Simulation summary

Calculations on As1 Ga2 N1 in R3m (at p = 12 GPa) with HSE06 yield a calculated VBM–CBM gap of 0.00 eV.
With r2SCAN, we obtain for Cd2 Cs2 Sn1 Te4 in C2/m (uniaxial strain ε = -3% along [100]) a calculated VBM–CBM gap of 1.28 eV.
Calculations on Cs1 F6 Ga1 Sn1 in P1 (uniaxial strain ε = -3.6% along [001]) with CAM-B3LYP (remark: doubtful: this method may have relaxed the cell to another structure than the given one) yield a calculated VBM–CBM gap of 8.62 eV.
Calculations on Al2 B1 N3 in Cc ((100) biaxial strain, ε = -1%) with LMBJ yield a calculated VBM–CBM gap of 4.50 eV.
In experiments on Si (Cmcm), the band gap is 1.29 eV (powder, optical absorption edge). With GFN1-xTB (tight binding), we obtain for open-framework Si (Si24) a calculated VBM–CBM gap of 0.47 eV.
With M06-SX, we obtain for As1 Fr1 Na2 Se4 in I-42m (at the lattice parameters of FrNa2AsS4) a calculated VBM–CBM gap of 2.52 eV.
Calculations on P3 S3 Tl5 in Pmm2 with PBEsol+D3(BJ) yield a calculated VBM–CBM gap of 0.00 eV.
With HSE06, we obtain for Ba1 Br2 Cd1 O2 Pb1 in Cm a calculated VBM–CBM gap of 3.83 eV.